Compound, Symmetry, System, Functional, Remark, Result, experiment
ordered Hf0.5Ti0.5Si, Pmn21, -, DFT-r2SCAN, -, average DOS within approximately ±0.2 eV of the Fermi level 0.238 states/eV per atom, -
Cu2AlN2I, I-4m2, -, PBE+D3(BJ), -, average DOS within approximately ±0.2 eV of the Fermi level 0.256 states/eV per atom, -
Bi2SSeTe, R3m, "nanosheet, 3 layers", DFT (LDA), doubtful, E_vac − E_CBM 4.75 eV, -
TaTiRu2, Pmma, -, DFT (LDA), -, average DOS within approximately ±0.2 eV of the Fermi level 0.679 states/eV per atom, -
Li2GeSeS2, Cc, -, DFT-PBEsol, -, theoretical E_gap 1.81 eV, -
MgAl2S4, Pnma, "Ge substituting for Al (4-fold site), 1 in 8", PBEsol+D3(BJ), doubtful: it includes the strain energy of another functional's geometry, substitutional energy 2.73 eV, -
NaBiAsBr, R3m, "sheet, 2 layers", PBE+D3(BJ), -, theoretical E_gap 0.00 eV, -
(100) Ga3As2Sb surface, Imm2, 8.3 Å film, PBE0@PBE, -, theoretical minimum direct energy gap 2.316 eV, -
alpha′-Ag3In, Pm-3m, -, SevenNet-0 (machine-learned potential), -, mean atomic volume 19.0 Å³/atom, volume 17.79 Å³/atom (diffraction)
2H epsilon-GaSe, -, "substitutional Ge on the Ga site (Ge_Ga) (site 1 of 2), 6.25% Ge", PBE+D3(BJ), -, a-axis length 3.786 angstrom; cell parameter along the c axis 15.88 angstrom; average distance from the impurity site to the 4 nearest atoms 2.547 angstrom; per-atom volume change ΔV/V0 0.792 %, -
(100) In2AlN3 surface, Cmc21, 10.3 Å film, HSE06@PBE, -, theoretical E_gap 1.79 eV, -
W2MoS6, Cm, "sheet, 1 layer", PBE+D3(BJ), -, valence band maximum below the vacuum level 5.77 eV, -
Ga3Al2As4Sb, Imm2, "(010) surface, 6.2 Å film", DFT-r2SCAN, -, theoretical E_gap 0.21 eV, -
TaWSSe3, P3m1, "neutral vacancy on the Ta sublattice (V_Ta), 24-atom cell, from the pure elements", PET-OMat-S (machine-learned potential), doubtful: it includes the strain energy of another functional's geometry, E_form 4.50 eV, -
(010) Ga2AlAsSb2 surface, Imm2, 4.3 Å film, DFT-HSE06, -, valence band maximum below the vacuum level 5.36 eV, -
W3GeSi5, Fmm2, -, DFT (LDA), doubtful: it includes the strain energy of another functional's geometry, E_f -0.34 eV per atom, -